First-principles data

GeSe2O8 [C2/m] | DFT (LDA) | hole conductivity effective mass (directional harmonic mean) 3.956 mₑ | largest normal-mode wavenumber at the simulation cell's Brillouin-zone center 987.8 cm⁻¹
VNbMoP3 [R3], biaxially strained by +1.6% in the (0001) plane, cell otherwise fixed | DFT (PBEsol) | minimum optical phonon frequency ω_min at the Γ point (imaginary modes negative) 195.7 cm⁻¹
Ni2Sn [Fd-3m] | SevenNet-l3i5 (machine-learned potential) | bulk elastic modulus 141 GPa
YLuV2Se8 [I-4] | rSCAN (remark: doubtful: it includes the strain energy of another functional's geometry) | ΔHf -1.07 eV atom⁻¹
NbReMo2Se8 [Pmm2], +1.5% equibiaxial strain in (010) | DFT (LDA) | density of electronic states g(E) within roughly 0.4 eV on either side of the Fermi level 0.436 states/eV per atom
LaRhH6 [R-3m] | PBEsol+DMFT | largest persistent d-electron local moment in the paramagnet 0.048 μ_B | largest instantaneous d-shell magnetic moment 1.121 μ_B
SrHfPd2Al [I-4m2] | DFT (r2SCAN) (remark: doubtful) | ρ(300 K) 66.8 μΩ·cm
Sr2FeWO6 (strontium iron tungstate) [Fm-3m] | v2-sregTM (remark: doubtful: the run may have ended in a false, metastable or unconverged electronic or spin state) | density of electronic states g(E) within roughly 0.2 eV on either side of the Fermi level 0.615 states/eV per atom | spin polarisation of the electronic states near the Fermi level -32.37 % | largest on-site spin moment 1.713 μ_B; vs expt.: Sr2FeWO6 (P21/c): ordered moment 3.86 μB (for Fe, 10 K, neutron powder diffraction)
Nb2Ni3RhAl6 [I4mm], pressurized to 5 GPa | DFT (r2SCAN) | V/N 13.3 Å^3/atom
VAg3Cu2 [P4/mmm] | HISS+SOC (remark: not the ground state; doubtful) | V/N 15.3 Å^3/atom
CuAu-type copper indium sulfide | PET-OMAD-S (machine-learned potential) | Debye temperature from elastic constants 268.2 K; vs expt.: CuInS2 (I-42d): Debye temperature 273 K (T -> 0 K)
GaAlN2 [R-3m], +1.6% uniaxial strain along [11-20] | DFT (PBEsol) (remark: without LO-TO splitting) | maximum zone-center phonon frequency (no LO-TO splitting) 676 cm⁻¹
TiPtSi [P-62m] | PET-OMAD-S (machine-learned potential) | V/N 14.6 Å^3/atom
RbBiTe2 [R-3m] | DFT (PBEsol) | ΔHf -0.60 eV atom⁻¹
Ir4Bi3SbP4 [P1] | DFT (PBEsol) | bulk elastic modulus 150 GPa
Sc3AlN4 [R-3m], +2% equibiaxial strain in (0001) | DFT (PBEsol) | strain perpendicular to the (0001) plane -0.830 %